DFT results

vacancy-ordered double perovskite cesium tin(IV) chloride, +0.5% biaxial strain in the (001) plane by r2SCAN meta-GGA → V/N 31.9 Å³/atom [expt.: unstrained Cs2SnCl6 (Fm-3m): volume = 30.78 Å³/atom (diffraction)]
zinc-blende cadmium telluride (F-43m) by SCAN → V/N 34.7 Å³/atom [expt.: volume = 34.01 Å³/atom (diffraction)]
SrCa3S4 (Pm-3m) by DFT (PBEsol) → V/N 23.6 Å³/atom
hcp magnesium by PET-OMAD-S (machine-learned potential) → V/N 22.4 Å³/atom [expt.: volume = 23.24 Å³/atom (diffraction)]
w-indium nitride, +1.2% biaxial strain in the (0001) plane by PET-OMat-S (machine-learned potential) → V/N 16.3 Å³/atom [expt.: unstrained InN (P63mc): volume = 15.39 Å³/atom (diffraction)]
wurtzite ZnO (P63mc), -1.6% biaxial strain in the (0001) plane by DFT (PBEsol) → V/N 11.6 Å³/atom [expt.: unstrained ZnO (P63mc): volume = 11.90 Å³/atom (293 K, diffraction)]
RbW (Pm-3m) by PW91 → V/N 27.7 Å³/atom
TiCu2Al (Fm-3m) by EAM (force field) → V/N 14.5 Å³/atom [expt.: volume = 13.66 Å³/atom (diffraction)]
O3-NaScO2, -1% biaxial strain in the (0001) plane by PET-OMat-S (machine-learned potential) → V/N 11.8 Å³/atom [expt.: unstrained NaScO2 (R-3m): volume = 11.77 Å³/atom (diffraction)]
MgAgSb (F-43m) by PET-OMAD-S (machine-learned potential) → V/N 22.6 Å³/atom [expt.: MgAgSb (I-4c2): volume = 22.27 Å³/atom (diffraction)]
hcp cadmium, at 4 GPa by MS2 (remark: doubtful: the cell's symmetry or starting geometry may have kept it from a lower structure) → V/N 19.6 Å³/atom [expt.: Cd (P63/mmc) at ambient pressure: volume = 21.59 Å³/atom (diffraction)]
hexagonal close-packed zinc by DFT (PBEsol) → V/N 14.4 Å³/atom [expt.: volume = 15.21 Å³/atom (diffraction)]
TiMo (Pm-3m) by PET-OMat-S (machine-learned potential) → V/N 15.8 Å³/atom
wurtzite AlN (P63mc), -1% biaxial strain in the (0001) plane by r2SCAN meta-GGA → V/N 10.2 Å³/atom [expt.: unstrained AlN (P63mc): volume = 10.43 Å³/atom (diffraction)]
collapsed tetragonal Ca122 by DFT (PBEsol) → V/N 15.8 Å³/atom
clausthalite (lead selenide) by WC → V/N 28.3 Å³/atom [expt.: volume = 28.67 Å³/atom (298 K, diffraction)]
W5Ti3 (R32) by r2SCAN meta-GGA → V/N 16.2 Å³/atom
nickel monoboride (Pnma) by DFT (PBEsol) → V/N 7.9 Å³/atom [expt.: NiB (Cmcm): volume = 8.02 Å³/atom (diffraction)]
β′-AgCd by DFT-LDA → V/N 17.1 Å³/atom [expt.: volume = 18.46 Å³/atom (diffraction)]
B2 AuZn (Pm-3m), at 10 GPa by DFT (PBE) → V/N 15.1 Å³/atom [expt.: AuZn (Pm-3m) at ambient pressure: volume = 16.23 Å³/atom (diffraction)]
monteponite (cadmium oxide), at 6 GPa by r2SCAN meta-GGA → V/N 12.6 Å³/atom [expt.: CdO (Fm-3m) at ambient pressure: volume = 12.95 Å³/atom (diffraction)]
RuMo (R-3m) by optB86b-vdW → V/N 14.6 Å³/atom
calcium carbide (I4/mmm) by PET-OMAD-S (machine-learned potential) → V/N 15.4 Å³/atom [expt.: CaC2 (P-1): volume = 16.32 Å³/atom (diffraction)]
SiGe (Pmma) by r2SCAN meta-GGA → V/N 21.3 Å³/atom